{"compound": "FeGaO3", "space_group": "R32", "system": "+1.2% biaxial strain parallel to (11-20)", "expt.": "unstrained FeGaO3 (Pna21): ordered moment = 3.9 μB (for Fe, Fe1 site)", "method": "PBE", "remark": "not the ground state", "largest spin moment on one atom [μB]": 4.033, "energy relative to the unstrained cell [meV/atom]": 2.619, "mean in-plane stress, positive in tension [GPa]": 3.434}
{"compound": "Mo2S2SeTe", "space_group": "P3m1", "system": "+1% uniaxial strain parallel to [0001]", "method": "PBE+D3(BJ)", "volume [Å³/atom]": 19.6}
{"compound": "AlSc5N6", "space_group": "C2/m", "system": "(001)-plane biaxial strain: +1.6%, cell clamped out of plane", "method": "PBE", "mean distance to the nearest neighbour [Å]": 2.214, "shortest distance from Sc to its first shell of neighbours [Å]": 2.219, "longest distance from Sc to its first shell of neighbours [Å]": 2.302}
{"compound": "Nb5HfCN5", "space_group": "P3m1", "system": "at 12 GPa", "method": "PBE", "density of states within about 0.4 eV of the Fermi level [states/eV per atom]": 0.398}
{"compound": "Hf2ZrTiN4", "space_group": "P2/m", "method": "PET-OMat-S (machine-learned potential)", "energy of formation [eV/atom]": -1.79}
{"compound": "PbCrCuO4", "space_group": "C2/m", "method": "r2SCAN", "net moment [μB/atom]": 0.00}
{"compound": "MAX-phase Nb2CGe", "method": "PBEsol", "remark": "without LO-TO splitting", "top optical phonon [cm-1]": 634}
{"compound": "AgCd", "space_group": "Pm-3m", "system": "constrained to the MgAg lattice", "method": "PET-MAD-S 1.6 (machine-learned potential)", "bulk modulus [GPa]": 94}
{"compound": "TaNiAl2", "space_group": "I-4m2", "system": "+1% uniaxial strain along [110]", "method": "LDA", "remark": "doubtful", "uniaxial stress, positive in tension [GPa]": 2.438}
{"compound": "WAu2S4", "space_group": "P-42m", "system": "+3% uniaxial strain parallel to [110]", "method": "PET-OMat-S+D3(BJ) (machine-learned potential)", "volume [Å³/atom]": 24.4}
{"compound": "6H-cadmium(II) iodide", "space_group": "P-3m1", "system": "+1.5% biaxial strain parallel to (0001)", "method": "PBE+D3(BJ)", "remark": "without LO-TO splitting", "top optical phonon [cm-1]": 141}
{"compound": "Cu2GeO2", "space_group": "C2/c", "method": "PBEsol", "energy of formation [eV/atom]": -0.71}
{"compound": "BaCaYTaO6", "space_group": "F-43m", "method": "WC", "remark": "doubtful", "hole mass (harmonic mean over directions) [m_e]": 1.402}
{"compound": "zirconium orthosilicate", "space_group": "I4_1/amd", "system": "+1.5% biaxial strain parallel to (001)", "expt.": "unstrained ZrSiO4 (I41/amd): volume = 10.91 Å³/atom (diffraction)", "method": "PBEsol", "volume [Å³/atom]": 11.2}
{"compound": "Mg2HgS3", "space_group": "P3m1", "method": "MACE-MPA-0 (machine-learned potential)", "elastic constant C44 [GPa]": 15.90}
{"compound": "Co3Rh", "space_group": "P-6m2", "method": "PBEsol", "density of states within about 0.4 eV of the Fermi level [states/eV per atom]": 1.144, "largest spin moment on one atom [μB]": 1.616}
{"compound": "delafossite CuInO2", "space_group": "R-3m", "system": "-3% uniaxial strain along [0001]", "expt.": "unstrained CuInO2 (R-3m): volume = 13.60 Å³/atom (diffraction)", "method": "PET-OMat-S+D3(BJ) (machine-learned potential)", "volume [Å³/atom]": 13.8}
{"compound": "TiCrN2", "space_group": "P4/mmm", "method": "PET-OMat-S (machine-learned potential)", "elastic constant C44 [GPa]": 104.8, "Poisson's ratio (Hill average)": 0.243, "longitudinal speed of sound in a polycrystal [km/s]": 8.246, "transverse speed of sound in a polycrystal [km/s]": 4.806, "elastic Debye temperature [K]": 756.4}
{"compound": "rubidium cadmium trifluoride", "space_group": "Pm-3m", "system": "constrained to the RbMnF3 lattice", "expt.": "unstrained RbCdF3 (Pm-3m): shear modulus = 25.7 GPa, C11 = 109.6 GPa, C12 = 37.3 GPa, C44 = 20.4 GPa", "method": "SevenNet-0 (machine-learned potential)", "shear modulus (Hill average) [GPa]": 26.72, "Young's modulus (Hill average) [GPa]": 73.63, "elastic constant C11 [GPa]": 185.4, "elastic constant C12 [GPa]": 57.58, "elastic constant C44 [GPa]": 13.53, "highest zone-centre vibration of the computed cell [cm⁻¹]": 578.4}
{"compound": "Ga7As6Sb", "space_group": "I-4m2", "system": "-0.8% biaxial strain in the (001) plane", "method": "PET-OMat-S (machine-learned potential)", "volume [Å³/atom]": 24.5}
{"compound": "In2Al2AsSb3", "space_group": "Pmm2", "system": "+1.6% biaxial strain in the (100) plane, other dimensions held", "method": "PBEsol", "remark": "doubtful: the gap is so narrow that the bands may be crossed or inverted", "calculated band gap [eV]": 0.06}
{"compound": "PtRbCsI6", "space_group": "F-43m", "system": "-0.8% biaxial strain parallel to (111)", "method": "HSE06@PBE", "calculated band gap [eV]": 1.16}
{"compound": "ordered ZnS0.4Se0.6", "space_group": "I-4m2", "system": "+0.5% biaxial strain parallel to (100)", "expt.": "ZnS0.4Se0.6 (alloy, F-43m): band gap = 2.83 eV (film, optical transmittance)", "method": "HSE06", "calculated smallest direct gap [eV]": 2.499}
{"compound": "CdPbI4", "space_group": "P3m1", "method": "PBE+D3(BJ)", "hole mass (harmonic mean over directions) [m_e]": 1.011}